Calculated properties

Fe2CoGa [Fm-3m]; DFT (PBEsol); atomic volume 11 Å^3/atom [experimental value: volume = 11.99 Å³/atom (diffraction)]
cubic aluminium fluoride, -2% (001) biaxial strain; r2SCAN meta-GGA; density 3.115 g/cm³; mean NN distance 1.772 Å; shortest F–neighbor distance in the first coordination shell 1.760 Å; maximum distance from F to its first-shell neighbors 1.806 Å; (001) out-of-plane strain 0.546 % [experimental value: unstrained AlF3 (R-3c): density = 3.197 g/cm³ (293 K)]